| compound | symmetry | functional | result | observed |
|---|---|---|---|---|
| Dy2Ni2Al | Immm | DFT-r2SCAN | ΔHf -0.6 eV atom⁻¹ | - |
| ThCu2 | P6/mmm | DFT-PBE | V/N 20 Å^3/atom | volume = 19.29 Å³/atom (diffraction) |
| arsenic-doped CdTe with a dopant concentration of 10^16.75 cm⁻³, grown at 800 °C and anion share 0.2 | - | r2SCAN | log₁₀ of the hole density in cm⁻³ 17.04; acceptor ionization energy 0.0518 eV; log₁₀ of the solubility C_sol in cm⁻³ 19.79; dopant supersaturation -1.12 eV | - |
| Al4GeAs2I2 | C2221 | r2SCAN+rVV10 | ρ 3.92 g/cm^3; energy above the convex hull of competing phases 29 meV per atom; cohesive energy of the solid 3.58 eV atom⁻¹ | - |
| CaCr4Al8 | I4/mmm | DFT-r2SCAN | V/N 17 Å^3/atom | - |
| CsNi2Si2 | I4/mmm | DFT-PBE | ρ 4.49 g/cm^3; cohesive energy of the solid 4.02 eV atom⁻¹; density of states at the Fermi level 0.54 per eV per atom | - |
| hexagonal YGaO3 | P63cm | DFT-HSE06 | theoretical minimum direct energy gap 4.76 eV | - |
| Al2Hf5N8 | P-3m1 | DFT-r2SCAN | ΔHf -1.7 eV atom⁻¹ | - |